When trigonal Ag<sub>2</sub>HfP<sub>2</sub> (P-3m1) is calculated with DFT-r2SCAN, the atomic volume is 18.4 Å3/atom.
When BaSi2 (P6/mmm) (-1% uniaxial strain along [11-20]) is calculated with DFT-HSE06, the atomic volume is 24.8 Å3/atom. In the lab, unstrained BaSi2 (P6/mmm) shows a volume of 26.87 Å³/atom (diffraction).
When trigonal Ti<sub>2</sub>WC<sub>2</sub>Si (P3m1) is calculated with DFT-HSE06, the atomic volume is 11.8 Å3/atom.
When monoclinic CsAuF<sub>5</sub> (C2/m) is calculated with DFT-r2SCAN, the atomic volume is 18.3 Å3/atom.
We ran DFT-PBEsol on tetragonal Hf<sub>2</sub>Au<sub>2</sub>CuZnAl<sub>2</sub> (P-4m2) and found that its atomic volume is 16.5 Å3/atom.
We ran DFT-PBEsol on rhombohedral CdIn<sub>2</sub>SiO<sub>6</sub> (R3) ((0001) biaxial strain, ε = +0.75%) and found that its atomic volume is 11.5 Å3/atom.
We ran DFT-PBEsol on tetragonal CaYPt<sub>2</sub> (P4/mmm) (uniaxial strain ∥ [001]: +0.75%) and found that its atomic volume is 20.6 Å3/atom.
When tetragonal ScZrZnCd (I4/mmm) is calculated with DFT-HSE06, the atomic volume is 20.3 Å3/atom.
When cubic NaAg<sub>3</sub>HfSe<sub>4</sub> (P-43m) is calculated with MS1, the atomic volume is 27.6 Å3/atom.
When rhombohedral MnPtCl<sub>6</sub> (R-3) is calculated with DFT-HSE06, the atomic volume is 22.6 Å3/atom.
We ran DFT (LDA) on KHBr2 (I4/mcm) and found that its atomic volume is 24.5 Å3/atom.
When monoclinic Co<sub>2</sub>PdPtNi<sub>8</sub> (C2/m) is calculated with r2SCAN+rVV10, the atomic volume is 11.3 Å3/atom.
When tetragonal SrPd<sub>2</sub>SiSb (I4mm) is calculated with DFT-r2SCAN, the atomic volume is 20.9 Å3/atom.
We ran DFT-r2SCAN on Co4Ge (I4/m) and found that its atomic volume is 11.4 Å3/atom.
When CdZn2SSe2 (Imm2) is calculated with DFT-PBEsol, the atomic volume is 23.1 Å3/atom.
When CdSiF6 (Fm-3m) is calculated with DFT-HSE06, the atomic volume is 15.1 Å3/atom.
When Mg3Zn2O5 (I4/mmm) is calculated with DFT-r2SCAN, the atomic volume is 9.5 Å3/atom.
We ran DFT-r2SCAN on rhombohedral ordered In<sub>0.75</sub>Al<sub>0.25</sub>P (R3m) and found that its atomic volume is 24.4 Å3/atom.
When monoclinic BaCoSO (P2<sub>1</sub>/m) is calculated with PET-OMat-S (machine-learned potential), the atomic volume is 20.2 Å3/atom.
When WRh (P4/nmm) is calculated with DFT-HSE06, the atomic volume is 14.7 Å3/atom.
We ran PBEsol+D3(BJ) on Ga2GeSe (I-42d) (at 8 GPa) and found that its atomic volume is 20.7 Å3/atom.
We ran DFT-HSE06 on Co2MoSi3 (P-4m2) and found that its atomic volume is 13.2 Å3/atom.
When trigonal ordered TiS<sub>1.25</sub>Te<sub>0.75</sub> (P3m1) (uniaxial strain ∥ [11-20]: +2.4%) is calculated with rVV10, the atomic volume is 23.2 Å3/atom.
We ran mBEEF on tetragonal CdIn<sub>2</sub>SiN<sub>4</sub> (I-42m) (pressure: 15 GPa) and found that its atomic volume is 12.6 Å3/atom.
When hexagonal Zr<sub>3</sub>C<sub>2</sub>P (P6<sub>3</sub>/mmc) is calculated with DFT-PBEsol, the atomic volume is 14.5 Å3/atom.
We ran PET-OMAD-S (machine-learned potential) on w-indium mononitride ((10-10) biaxial strain, ε = -1.5%) and found that its atomic volume is 15.3 Å3/atom. When unstrained InN (P63mc) is measured, the volume is 15.39 Å³/atom (diffraction).
We ran revPBE0 on tetragonal Hf<sub>2</sub>Pt<sub>2</sub>TlSb (I-42d) and found that its atomic volume is 21.7 Å3/atom.
We ran DFT-r2SCAN on foordite tin niobate and found that its atomic volume is 13.0 Å3/atom. Experiment gives it a volume of 12.87 Å³/atom (diffraction).
When orthorhombic NbPt (Amm2) (uniaxial strain ∥ [001]: +0.5%) is calculated with SCAN+rVV10, the atomic volume is 16.2 Å3/atom.
We ran HISS on Ga7PBi6 (I-4m2) and found that its atomic volume is 29.4 Å3/atom.
When hexagonal InYO<sub>2</sub> (P6<sub>3</sub>/mmc) is calculated with DFT (LDA), the atomic volume is 16.2 Å3/atom.
When orthorhombic ordered BaPdSi<sub>0.5</sub>Ge<sub>2.5</sub> (Amm2) is calculated with DFT-HSE06, the atomic volume is 21.3 Å3/atom.